DFT results

Ta5Ru [Cmmm]
functional: r2SCAN meta-GGA
lowest optical phonon at the zone centre (negative if imaginary): 104.1 cm⁻¹

Pt$_{2}$Si$_{2}$Zn [C2/m]
functional: PET-OMAD-S (machine-learned potential)
volume: 16 Å³/atom

Na2PtO2 [P-3m1]
functional: DFT (PBEsol)
volume: 16 Å³/atom
measured: Na2PtO2 (Immm): volume = 13.71 Å³/atom (diffraction)

lead metatantalate [P4/mmm], uniaxial strain ∥ [001]: +0.75%
functional: DFT (PBEsol)
volume: 14 Å³/atom